r2SCAN gives Rb2Ba2O3 [I213] a formation enthalpy of -1.95 eV per atom.
r2SCAN gives KAgSe [P6_3/mmc] a formation enthalpy of -0.82 eV per atom.
r²SCAN with independent particles and HSE06's gap, at 589 nm gives chalcopyrite CaGeN2 a birefringence at 589 nm (if below the direct band gap) of 0.080 and an index of refraction at λ = 589 nm (if hν is below the direct bandgap) of 2.28.
isotropic Eliashberg theory in PBEsol predicts that NaAg2 [Fd-3m] has an isotropic Eliashberg Tc of 0.0 K.
r2SCAN gives Hg3SnF6 [Pbca] (spin-restricted) a V/N of 20.3 Å³ per atom.
HSE06 gives Ra2SrF6 [I4/mmm] a computed smallest valence-to-conduction band separation at the same k-point of 8.04 eV, a D_calc of 6.04 g cm⁻³ and a decomposition energy ΔEd (compound minus competing phases) of 29 meV per atom.
G0W0@r²SCAN predicts that KNaAs2Te4 [P1] has a minimum over k of Ec(k) − Ev(k) in r2SCAN-based G0W0 of 1.97 eV and a difference between the direct and fundamental band gaps (G0W0 from r2SCAN) of 0.38 eV.
r2SCAN gives YScBrCl2 [C2/m] a high-frequency dielectric constant of 6.12.
r2SCAN gives TlLaCd2Se4 [P-3m1] a formation enthalpy of -1.17 eV per atom.
r2SCAN gives BaCuCl [P4/nmm] a formation enthalpy of -1.07 eV per atom.
r2SCAN gives LuCu2Si2 [I4/mmm] a r2SCAN plasma frequency of 4.85 eV, a ρ(300 K) for 8 nm × 8 nm wire from r2SCAN of 33.6 uOhm cm, a ρph(77 K) from Ziman's formula with r2SCAN of 1.40 uOhm cm, a phonon-limited (1/ρ)(dρ/dT) at room temperature from r2SCAN of 0.384 % per K, a Drude mean free time of electrons at room temperature from the r2SCAN functional of 20.8 fs and a maximum-to-minimum directional resistivity ratio from the r²SCAN functional of 1.18.
r²SCAN with independent particles and HSE06's gap, where absorption reaches 1 per μm gives Rb6(TeO3)TeF2 [Cm] a photon energy at α = 1 × 10⁴ cm⁻¹ of 3.43 eV.
r²SCAN+rVV10 predicts that KNa5Te3 [I-4m2] has a computed band gap Eg of 2.55 eV.
r²SCAN+rVV10 predicts that Y3C4Br2 [C2/m] has a D_calc of 4.63 g cm⁻³, a decomposition energy ΔEd (compound minus competing phases) of 41 meV per atom, a cohesive energy of 6.18 eV per atom and an electronic DOS g(EF) of 0.22 per eV per atom.
r²SCAN, averaged at 300 K gives MgGa2Ge2O8 [P2_1/c] an average hole effective mass of 5.46 m_e.
PBEsol gives Pt2ZnGa2Si [P-4m2] a net magnetic moment μ of 0.00 Bohr magnetons per atom.
PBEsol, for the best-conducting or the mean polarisation gives Y2CuO2 [I4/mmm] (wavelength: 555, thickness: 200) a lowest plasmon excitation energy (polarization-averaged or polarized along the best-conducting direction) of 1.79 eV.
phonons alone in PBEsol, at 300 K gives Hf3CdC [Pm-3m] an electron λ_mfp(300 K) of 5.8 nm.
In experiments on RhGa3 (Cmc21), the volume is 15.56 Å³/atom (diffraction). r²SCAN+D4 gives RhGa3 [P42/mnm] a V/N of 17.0 Å³ per atom.
r²SCAN+rVV10 predicts that Cu2ZnSiSe4 (copper zinc silicon selenide) [Pmm2] has a net magnetic moment μ of 0.00 Bohr magnetons per atom.
r2SCAN predicts that LiSi(CN2)N [P3m1] has a me* of 0.63 m_e.
PBEsol gives UTc3C(310) [Pm-3m] a work function φ of 4.06 eV.
r2SCAN gives NaMg2Pd2Pt [P-3m1] a V/N of 16.0 Å³ per atom.
anisotropic Eliashberg theory in PBEsol predicts that Pd3TlInSe2 [R-3m] has an anisotropic Eliashberg Tc of 0.3 K.